Simulation summary

At the r²SCAN level, EuOH [R-3m] ((0001) biaxial strain, ε_∥ = -4.5%, ε_⊥ = 0) (remark: without LO-TO splitting) shows a highest phonon wavenumber at q = 0 (without LO–TO splitting) of 1070 cm⁻¹. According to GGA-PBEsol, Na2TlGaSe6 [Cm] has a G_Hill of 10.19 GPa, a VRH Young's modulus of 26.10 GPa, a ν_H of 0.281, a polycrystalline longitudinal sound velocity of 2.531 km s⁻¹, a polycrystalline shear wave velocity of 1.398 km s⁻¹ and a Debye temperature from elastic constants of 158.0 K. According to PET-OMAD-S (machine-learned potential), Sn7Si [R3m] (biaxially strained by -0.75% in the (11-20) plane) (remark: without LO-TO splitting) has a highest phonon wavenumber at q = 0 (without LO–TO splitting) of 313 cm⁻¹. At the SevenNet-l3i5 (machine-learned potential) level, Zr3Ti3AgIn [R3] shows a bulk modulus B_0 of 98 GPa. At the LC-ωPBE level, Al2PSb [R3m] shows a theoretical energy band gap of 5.42 eV. According to r2SCAN+SOC, Zr4AgGa [I422] has a formation energy per atom of -0.24 eV/atom. At the HSE06 level, Ga3AlSbAs3 [Pmm2] shows a theoretical energy band gap of 1.17 eV. According to GGA-PBEsol, cuprite (cuprous oxide) (uniaxially strained by +2.25% along [111]) (remark: without LO-TO splitting) has a highest phonon wavenumber at q = 0 (without LO–TO splitting) of 658 cm⁻¹. As measured, unstrained Cu2O (cuprite, Pn-3m) has a highest zone-centre phonon of 605 cm⁻¹ (single crystal, infrared reflectance with Kramers-Kronig transformation). At the BEEF-vdW level, CaLaPrZn [I4/mmm] shows a near-Fermi-level density of states (DOS, window half-width ≈ 0.2 eV) of 4.715 states/eV per atom, a spin polarization near the Fermi level of 80.15 % and a highest spin magnetic moment among all atomic sites of 2.276 Bohr magnetons. At the r2SCAN+D3(BJ) level, Sc3InO6 [R-3] shows a low-frequency dielectric constant of 14.0. According to r2SCAN+SOC, Zn2SnSiAs4 [I-42m] (at p = 1 GPa) has a mean atomic volume of 22.9 Å³ per atom. According to SOGGA11, GaBP2 [P3m1] has a formation energy per atom of -0.15 eV/atom. At the HSE06+D3 level, sulfur (S) [P3_221] shows a theoretical energy band gap of 3.45 eV. In experiments on S (Fddd), the band gap is 2.65 eV (298 K). According to PET-OMat-S+D3(BJ) (machine-learned potential), CuAlI4 [I-4] has a mean atomic volume of 34.6 Å³ per atom. According to HSE06, CdCo2P2 [I4/mmm] (biaxially strained by +1.5% in the (100) plane) has a theoretical energy band gap of 0.00 eV. According to r²SCAN, Al2AsSb [Pmn2_1] (at p = 1.5 GPa) (remark: without LO-TO splitting) has a highest phonon wavenumber at q = 0 (without LO–TO splitting) of 368 cm⁻¹.